First-principles data

* Al5PAs4 (space group No. 8): GFN1-xTB (tight binding) shear modulus (Hill average) 30.00 GPa, Young's modulus (Hill average) 78.45 GPa, Poisson's ratio (Hill average) 0.308, Vickers hardness (empirical estimate) 4.530 GPa, longitudinal speed of sound in a polycrystal 5.489 km/s, transverse speed of sound in a polycrystal 2.893 km/s
* CsCl-type CoFe: MACE-MPA-0 (machine-learned potential) volume 11.7 Å³ per atom [experiment: volume 11.66 Å³/atom (diffraction)]
* SnGeSb2Te5 (space group No. 1), P1-ordered, unlike-pair fraction 56%: DFT-PBE (remark: doubtful: it includes the strain energy of another functional's geometry) energy of formation -0.10 eV per atom
* TiReSe4 (space group No. 187), in the WReSe4 lattice: DFT-PBE net moment 0.09 μB per atom